Computed values

Task: estimate the vdW-DF-cx result for Mn2CaO4 in Pbcm (remark: in its own antiferromagnetic order).
Answer: net magnetic moment μ 0.0 μ_B/atom

Task: estimate the an optimally tuned hybrid result for Al14Ca12O33 in I-4 (structure from r2SCAN relaxation).
Answer: calculated band-gap energy 4.4 eV
In the lab, Al14Ca12O33 (I-43d) shows a band gap of 6.5 eV (undoped insulator, to cage conduction band).

Q: What does CAM-B3LYP give for Cd4As2Br3 in Pa-3 (r2SCAN+rVV10 optimized structure)?
A: The calculated band-gap energy is 4.3 eV.

Q: What does DFT-r2SCAN give for foordite Nb2SnO6?
A: The cell volume per atom is 13 Å3/atom.
In experiments on it, the volume is 12.87 Å³/atom (diffraction).

Task: estimate the DFT-PBE result for LiH in Fm-3m (remark: without LO-TO splitting).
Answer: highest optical phonon frequency at Γ 584 cm^-1
When it is measured, the highest zone-centre phonon is 592.4 cm⁻¹.

Task: estimate the vdW-DF2 result for AuLa in Pnma.
Answer: enthalpy of formation -1.0 eV atom⁻¹

Task: estimate the r²SCAN+D3 result for cubic BaSnO3 in Pm-3m.
Answer: isotropic shear modulus 105 GPa, Young's modulus (isotropic average) 260 GPa, isotropic transverse contraction ratio 0.234, second-order elastic constant C11 302 GPa, second-order elastic constant C12 92.9 GPa and second-order elastic constant C13 92.9 GPa
In the lab, it shows a shear modulus of 99.9 GPa (polycrystal, 95% dense, ultrasonic pulse-echo), a Young's modulus of 244 GPa (ceramic, 298 K, 95% dense) and a Poisson's ratio of 0.22 (cubic, ceramic).

Q: What does B3LYP give for Mo3K2O10 in C2/c?
A: The high-frequency dielectric constant ε∞ is 2.82.

Task: estimate the rVV10 result for hexagonal Mn5Si3 in P6_3/mcm.
Answer: enthalpy of formation -0.3 eV atom⁻¹
Experimentally, it has a formation enthalpy of -242 kJ/mol, or -0.313 eV/atom (298 K).

Task: estimate the revPBE result for tetragonal Na3PS4 in P-42_1c (remark: the highest polar mode's).
Answer: zone-centre transverse optical phonon frequency 534 cm^-1

Q: What does PBE+D3 give for Ti2CS in P63/mmc?
A: The isotropic shear modulus is 147 GPa, the Young's modulus (isotropic average) is 352 GPa, the isotropic transverse contraction ratio is 0.200, the second-order elastic constant C11 is 356 GPa, the second-order elastic constant C12 is 104 GPa and the second-order elastic constant C13 is 115 GPa.
Measurements on it find a shear modulus of 129 GPa (polycrystal, sound velocity), a Young's modulus of 290 GPa (hexagonal 211 MAX phase, ceramic, 300 K, ultrasonic echo-pulse) and a Poisson's ratio of 0.16 (ultrasonic pulse-echo sound velocities).

Q: What does DFT-r2SCAN give for L12 Pt3Fe?
A: The cohesive energy E_coh is 5.73 eV atom⁻¹.

Task: estimate the DFT-HSE06 result for Al4BaSe7 in Pc.
Answer: calculated band-gap energy 3.5 eV

Task: estimate the HSEsol result for MnI2 in P-3m1.
Answer: m_spin(Mn) 4.59 μ_B
As measured, it has an ordered moment of 4.6 μB (hexagonal, for Mn, neutron diffraction).

Q: What does rVV10 give for pyrochlore Zr2La2O7?
A: The isotropic shear modulus is 83.1 GPa, the Young's modulus (isotropic average) is 212 GPa, the isotropic transverse contraction ratio is 0.277, the second-order elastic constant C11 is 263 GPa, the second-order elastic constant C12 is 106 GPa and the second-order elastic constant C13 is 106 GPa.
In experiments on Zr2La2O7 (Fd-3m), the shear modulus is 94.2 GPa (pyrochlore, ceramic, 298 K, fully dense value, ultrasonic pulse-echo), the Young's modulus is 236.2 GPa (polycrystal, 95.5% dense, pulse-echo) and the Poisson's ratio is 0.28.

Task: estimate the DFT-HSE06 result for hexagonal AlYO3 in P6_3/mmc.
Answer: calculated minimum direct energy gap 5.71 eV